DFT results

At the DFT-LDA level, rock-salt HfN shows a V/N of 11.1 Å3/atom. In the lab, it shows a volume of 11.53 Å³/atom (diffraction).
According to CHGNet 0.3.0 (machine-learned potential), ordered Mg0.5Zn0.5O (R-3m, no. 166) (under biaxial strain of +1% in the (0001) plane) has a V/N of 10.0 Å3/atom.
According to GFN1-xTB (tight binding), cobalt nickel silicide (CoNiSi2) (Pmc2_1, no. 26) (P = 12 GPa) has a V/N of 11.9 Å3/atom.
According to optB88-vdW, 1T-HfS2 (P-3m1) has a V/N of 22.3 Å3/atom.
According to PET-OMAD-S (machine-learned potential), tungsten silicide (W2Si3) (Fmmm, no. 69) has a V/N of 14.3 Å3/atom.
At the rev-vdW-DF2 level, GeBi2Te4 (R3m, no. 160) shows a V/N of 32.6 Å3/atom. As measured, GeBi2Te4 (R-3m) has a volume of 29.61 Å³/atom (diffraction).
At the DFT (PBE) level, platinum cobalt silicide (PtCoSi2) (Pmc2_1, no. 26) shows a V/N of 13.5 Å3/atom.
According to PET-OMAD-S (machine-learned potential), ordered Sn0.5Ge0.5 (P6_3mc, no. 186) has a V/N of 28.5 Å3/atom.